{"formula": "Bi3InO", "sg": "Pm-3m, cubic", "xc": "hybrid DFT (HSE06)", "volume [Å3/atom]": 24.8}
{"formula": "Sc2AuAl3", "sg": "Pmm2, orthorhombic", "xc": "hybrid DFT (HSE06)", "DOS near EF (about ±0.2 eV) [states/eV per atom]": 0.466}
{"formula": "Pd4NiAu", "sg": "P4/mmm, tetragonal", "xc": "DFT-PBEsol", "incompressibility [GPa]": 200}
{"formula": "ZrZnAl2", "sg": "P4/mmm, tetragonal", "case": "at 1.5 GPa", "xc": "MS-PBEl", "DOS near EF (about ±0.2 eV) [states/eV per atom]": 0.242, "Fermi-surface average of vF [10⁵ m/s]": 8.471}
{"formula": "TaTe", "sg": "P-6m2", "xc": "DFT (r2SCAN)", "a-axis length [Å]": 3.663, "c-axis length [Å]": 3.683, "ρ_calc [g/cm3]": 11.97, "mean distance to the closest neighbouring atom [Å]": 2.804, "average distance d_avg from Ta to the 6 nearest atoms [Å]": 2.804}
{"formula": "ScAlN2", "sg": "Cm", "case": "on the lattice of ScGaN2", "xc": "DFT-PBEsol", "calculated energy gap [eV]": 2.36}
{"formula": "Zr4C3N", "sg": "Pm-3m", "xc": "DFT (LDA)", "DOS near EF (about ±0.2 eV) [states/eV per atom]": 0.205}
{"formula": "aluminum monoxycarbide", "sg": "R-3m, rhombohedral", "xc": "DFT (r2SCAN)", "E_form [eV per atom]": -1.49}
{"formula": "Zr2N2Te", "sg": "P63/mmc", "xc": "AM05", "volume [Å3/atom]": 16.3}
{"formula": "HfZr3O8", "sg": "I-42m, tetragonal", "xc": "DFT-PBEsol", "Hill-averaged shear modulus GH [GPa]": 75.82, "E_Hill [GPa]": 201.3, "highest Γ-point phonon frequency of the simulation cell [1/cm]": 694.6, "ΔH_mix relative to HfO2 (P42/nmc) and ZrO2 (P42/nmc) [meV per atom]": 0.654, "Poisson's ratio (Voigt–Reuss–Hill average)": 0.328, "longitudinal sound velocity vl (polycrystalline) [km/s]": 6.370}
{"formula": "nickel monoboride", "sg": "P63/mmc, hexagonal", "xc": "DFT-PBEsol", "remark": "without LO-TO splitting", "maximum zone-center phonon frequency (no LO-TO splitting) [1/cm]": 1000}
{"formula": "zircon-type ZrSiO4", "case": "+3% biaxial strain in the (110) plane", "xc": "rigid-ion Morse (force field)", "volume [Å3/atom]": 11.2, "experiment": "unstrained ZrSiO4 (I41/amd): volume 10.99 Å³/atom (diffraction)"}